Calculated properties

* tetragonal strontium hafnate, +4.5% biaxial strain in the (100) plane, other dimensions held: hybrid DFT (HSE06) calculated minimum direct energy gap 5.184 eV [lab value: SrHfO3 (Pnma): band gap = 6.1 eV (film, spectroscopic ellipsometry)]